Simulation summary

| Compound | Symmetry | System | Functional | ΔHf [eV per atom] | lab value |
|---|---|---|---|---|---|
| Hf2TcH | I-4m2 | - | DFT (PBEsol) | -0.46 | - |
| NaSn(SO₄)F | P-1, triclinic | - | r²SCAN+rVV10 | -1.92 | - |
| BaAuSi | P-6m2, hexagonal | - | DFT (PBEsol) | -0.62 | - |
| rubidium dititanate (Rb₂Ti₂O₅) | C2/m, monoclinic | - | r²SCAN+rVV10 | -2.95 | - |
| AuSc₂GeTe₅ | P2/m, monoclinic | - | r²SCAN+rVV10 | -0.73 | - |
| BaAcTl₂ | Amm2, orthorhombic | non-spin-polarized | r2SCAN meta-GGA | -0.47 | - |
| CaCuGa | Imm2, orthorhombic | - | r2SCAN meta-GGA | -0.39 | - |
| BaCd₂PbBi | Cmcm, orthorhombic | - | r2SCAN meta-GGA | -0.44 | - |
| delta-Pd₂Al₃ | - | - | rev-vdW-DF2 | -0.78 | - |
| BaCa₂Cl₆ | P-31m, trigonal | - | r²SCAN+rVV10 | -2.83 | - |
| Li₂CaRh | Fm-3m, cubic | - | r2SCAN meta-GGA | -0.06 | - |
| Ba₂BeSi₃ | P-6m2, hexagonal | - | r2SCAN meta-GGA | -0.32 | - |
| Fr2NaAsI6 | Fm-3m | - | r²SCAN+rVV10 | -1.07 | - |
| β-anhydrous magnesium chloride | P-3m1, trigonal | - | r²SCAN+rVV10 | -2.23 | MgCl2 (R-3m): formation enthalpy = -641.7 kJ/mol (298 K, reviewed thermochemical data) |
| Na₂ZnGeS₄ | C2, monoclinic | - | DFT (PBEsol) | -0.84 | - |
| K2PdP2 | Cmcm | - | r²SCAN+rVV10 | -0.41 | - |
| LiZrGa₂ | Fm-3m, cubic | - | DFT (PBEsol) | -0.33 | - |
| Li4GeSi | R3m | - | r2SCAN meta-GGA | -0.29 | - |
| MgIn₂Te₃ | Cmcm, orthorhombic | - | r²SCAN+rVV10 | -0.52 | - |
| PbBi | P4/mmm, tetragonal | - | DFT (PBEsol) | 0.03 | - |
| ScVC₂ | P6₃/mmc, hexagonal | - | r2SCAN meta-GGA | -0.65 | - |
| RbSnIO₆ | P312, trigonal | - | r2SCAN meta-GGA | -1.18 | - |
| RbNa₅B₆O₁₂ | C2, monoclinic | - | r2SCAN meta-GGA | -2.41 | - |
| AcPt | Pnma, orthorhombic | - | r2SCAN meta-GGA | -1.23 | - |